First-principles data

crystal, symmetry, case, theory, remark, result, measured
BaCr2Sb2S, P4/mmm, -, PET-OMat-S (machine-learned potential), -, Voigt–Reuss–Hill shear modulus 20.14 GPa; Young's modulus (Voigt–Reuss–Hill average) 54.19 GPa; c11 107.7 GPa; c12 49.25 GPa; c13 35.70 GPa; c33 79.34 GPa, -
VPtSi (vanadium platinum silicide), F-43m, on the lattice of VRuSi, PET-OMat-S (machine-learned potential), -, longitudinal sound velocity v_l (polycrystalline) 5.003 km s⁻¹; transverse wave speed c_T in a polycrystalline solid 1.855 km s⁻¹; Debye characteristic temperature from elastic data 251.4 K, -
MnB4 (manganese tetraboride), Immm, spins ferromagnetic, DFT (r2SCAN), -, N(E) within ~0.4 eV of E_F 0.103 states/eV per atom; spin polarization P close to the Fermi level -17.60 %; largest atomic spin magnetic moment 0.703 μ_B, -
La2Ag2Ti3O10, I4/mmm, -, PBE+U, doubtful, hole effective mass m_h* harmonically averaged over directions 1.413 m_0, -
WMoP3Sb, Cm, on the lattice of WMoP3As, TPSS, -, N(E) within ~0.2 eV of E_F 0.176 states/eV per atom, -
Sb2SeTe2, -, "two-dimensional crystal, +0.75% biaxial strain in its plane", DFT (LDA), without LO-TO splitting, highest Γ-point phonon frequency 185 1/cm, -
La2PtO4 (lanthanum platinum oxide), I4/mmm, -, DFT-PBEsol, -, density 8.715 g/cm^3; mean distance to the closest neighbouring atom 2.216 Å; a 4.033 Å; unit cell dimension c 12.58 Å; mean distance d_avg of the 4 nearest atoms from the Pt site 2.016 Å, -
Li7HfO6 (lithium hafnium oxide), R3, -, DFT-PBE, -, computed electronic band gap 0.0 eV, -
ScCu2InO4 (scandium copper indium oxide), P2/m, -, DFT-PBEsol, -, CBM effective mass 0.66 m_0, -
Pb2RuNbO6 (lead ruthenium niobium oxide), P4/mmm, +2% biaxial strain in the (001) plane, DFT-PBE, -, net magnetic moment μ 0.1 Bohr magnetons per atom, -
HfSnSe4, P4/mmm, at 1 GPa, DFT-PBE, -, N(E) within ~0.2 eV of E_F 0.586 states/eV per atom, -
skutterudite EuOs4Sb12, -, -, PBE+U, -, cell volume per atom 25 Å³ per atom, -
CoIrTi2CuAl5, Pm, -, SevenNet-0 (machine-learned potential), without LO-TO splitting, highest Γ-point phonon frequency 368 1/cm, -
SnSSe, -, "sheet, on the lattice of WSSe", DFT (LDA), -, lowest zone-center optical phonon frequency (negative if imaginary) 75.42 1/cm, -
CdZnGe4O10, Amm2, -, DFT (LDA), doubtful, hole effective mass m_h* harmonically averaged over directions 1.299 m_0, -
NiAgCuIn intermetallic, Pmmm, on the lattice of PtAgCuIn, vdW-DF-cx, -, net magnetic moment μ 0.0 Bohr magnetons per atom, -
CaSrTi2O6, Amm2, -, DFT-PBE, -, hole effective mass m_h* harmonically averaged over directions 1.256 m_0, -
TiGeO4, P-4m2, -, DFT-PBE, -, cell volume per atom 10 Å³ per atom, -
WVS2Se2, P-3m1, on the lattice of WMoS2Se2, PBE+D3(BJ), -, mean distance to the closest neighbouring atom 2.420 Å; mean distance d_avg of the 6 nearest atoms from the V site 2.413 Å, -
TlInBi2, P4/mmm, -, DFT-PBEsol, -, cell volume per atom 29 Å³ per atom, -
Mn3SnC (manganese tin carbide), Pm-3m, "+2% biaxial strain in the (001) plane, other dimensions held", LAK, -, N(E) within ~0.2 eV of E_F 0.560 states/eV per atom; spin polarization P close to the Fermi level -42.13 %; largest atomic spin magnetic moment 3.183 μ_B, "Mn3SnC (Pm-3m): ordered moment 2.3 μB (for Mn, give or take 0.1, the larger of two different Mn moments, at 6 K, by neutron diffraction, on a powder)"
CoZn5O6 (cobalt zinc oxide), Cm, -, DFT-PBE, not the ground state, largest atomic spin magnetic moment 2.358 μ_B, -
MoWTe4, P-6m2, -, DFT-PBE, doubtful, hole effective mass m_h* harmonically averaged over directions 0.541 m_0, -
gahnite (zinc aluminate), -, -1.6% uniaxial strain along [001], rigid-ion Morse (force field), -, "energy relative to the unstrained structure 1.008 meV per atom; uniaxial stress (+ tensile, − compressive) -2.128 GPa", -